HSE06 hybrid DFT predicts that AgGaOS (P21/c, #14) has a strong-absorption onset (α = 10 μm⁻¹) of 3.731 eV, a reflectivity at 589 nm of 16.41 %, a real refractive index (589 nm) of 2.356, an imaginary part of the refractive index at 589 nm of 0.105, a real refractive index (193 nm) of 2.326 and an imaginary part of the refractive index at 193 nm of 1.185.
rMS-RPBEl gives Hf2PdAs4 (P-4m2, #115) (+0.75% shear strain between [110] and [001]) a calculated energy gap of 0.00 eV.
DFT (PBEsol) gives PbCuSeF (P4/nmm) (remark: doubtful) an average ε_∞ of 11.75 and a polarization-averaged long-wavelength refractive index of 3.428.
DFT (PBEsol) gives KNa2YCl6 (R3, #146) (-1.5% biaxial strain in the (0001) plane) a strain energy per atom of 1.762 meV atom⁻¹ and a ⟨σ_∥⟩ (tension positive) of -0.478 GPa.
PET-MAD-S 1.6 (machine-learned potential) predicts that SrPbMgH6 (P3m1, #156) has a volume of 12.9 Å3/atom.
HISS gives weberite-type La3NbO7 (Pnma, #62) a calculated minimum direct energy gap of 5.176 eV and an orientationally averaged effective hole mass (harmonic average) of 2.268 m_e.
PBEsol+DMFT predicts that CrFe5Pt (R3m, #160) has a largest local d moment surviving at long times in the paramagnet of 1.902 μB, a max. instantaneous d moment of 2.441 μB and a mass enhancement factor of 3.285.
r2SCAN meta-GGA predicts that CaLaAlSn (Amm2, #38) (on the lattice of CaLaGaSn) has a density of states N(E) averaged over approximately E_F ± 0.2 eV of 0.485 states/eV per atom, an average Fermi velocity of 3.287 10⁵ m/s, a shear modulus (VRH average) of 30.66 GPa, an E_VRH of 77.51 GPa, a ν (Hill average) of 0.264 and a polycrystalline longitudinal sound velocity of 4.570 km s⁻¹.
As measured, C20H16 (P-1) at ambient pressure has a volume of 9.36 Å³/atom (143 K, diffraction). HSE06+D3 gives C20H16 (P-1, #2) (at 4.5 GPa) a volume of 7.6 Å3/atom.
PET-OMat-S (machine-learned potential) gives Pt3Co4Ge4 (P3m1, #156) a shear modulus (VRH average) of 36.32 GPa, an E_VRH of 100.9 GPa, a stiffness matrix element C11 of 233.8 GPa, a stiffness matrix element C12 of 147.4 GPa, a stiffness matrix element C13 of 116.9 GPa and a stiffness matrix element C33 of 168.1 GPa.
DFT (PBEsol) gives Ti2BiAs (R-3m, #166) (remark: without LO-TO splitting) a highest Γ-point phonon frequency of 303 cm⁻¹.
Measurements on unstrained V3Pd (A15, Pm-3n) find a = 4.828 Å. r2SCAN meta-GGA gives A15 V3Pd (Pm-3n, #223) (+0.5% uniaxial strain along [111]) a unit-cell edge length a of 4.783 angstrom, a calculated density of 7.867 g/cm³, an average nearest-neighbour interatomic distance of 2.461 angstrom, a shortest V–X distance (X in the first shell) of 2.392 angstrom, a longest V bond length in the first coordination shell of 2.941 angstrom and an average Poisson strain of -0.175 %.
PET-OMAD-S (machine-learned potential) gives Sn6SSe3Te2 (P3m1, #156) a stiffness matrix element C44 of 44.92 GPa, a ν (Hill average) of 0.280, a polycrystalline longitudinal sound velocity of 3.616 km s⁻¹, an isotropic aggregate V_S of 1.998 km s⁻¹ and a Debye temperature Θ_D from the average sound velocity of 220.1 K.
HSE06 hybrid DFT gives La2PbHfO6 (R3, #146) a strong-absorption onset (α = 10 μm⁻¹) of 4.415 eV, a reflectivity at 589 nm of 12.52 %, a real refractive index (589 nm) of 2.095, an imaginary part of the refractive index at 589 nm of 0.000, a real refractive index (193 nm) of 2.462 and an imaginary part of the refractive index at 193 nm of 0.704.
SevenNet-0 (machine-learned potential) gives Ca2FeRh3 (R-3m, #166) (remark: not the ground state) a formation energy from the elements of -0.37 eV per atom.
r2SCAN meta-GGA predicts that PbZnTe2 (R-3m, #166) (at 1 GPa) has a volume of 28.2 Å3/atom.
GFN1-xTB (tight binding) predicts that AuAg6 (R-3m, #166) (at 7.5 GPa) has a volume of 18.1 Å3/atom.
Measurements on TaC (Fm-3m) find a volume of 11.04 Å³/atom (diffraction). r2SCAN meta-GGA predicts that TaC (P63/mmc, #194) (started as NiAs type) has a volume of 11.7 Å3/atom.
PET-MAD-S 1.6 (machine-learned potential) gives In3GaPSb3 (Pm, #6) a volume of 30.8 Å3/atom.
r2SCAN meta-GGA predicts that SrFe2Se4 (I4/m, #87) (+2.4% biaxial strain in the (001) plane, other dimensions held) has a magnetic moment per atom of 0.86 μB per atom.
SevenNet-0 (machine-learned potential) predicts that C15 ZrFe2 (-1% biaxial strain in the (001) plane) has a strain energy per atom of 1.825 meV atom⁻¹ and a ⟨σ_∥⟩ (tension positive) of -2.027 GPa.
HSE03+SOC predicts that Zr4Ta2SiC4 (C2/m, #12) (at 2 GPa) has a calculated energy gap of 0.00 eV.
PBEsol+DMFT predicts that Pd3SeS5 (R3) (-1% biaxial strain in the (0001) plane) has a largest local d moment surviving at long times in the paramagnet of 0.012 μB, a max. instantaneous d moment of 1.002 μB and a mass enhancement factor of 1.038.
DFT (PBEsol) gives ZnSnO3 (Amm2, #38) (remark: doubtful) an orientationally averaged effective hole mass (harmonic average) of 1.423 m_e.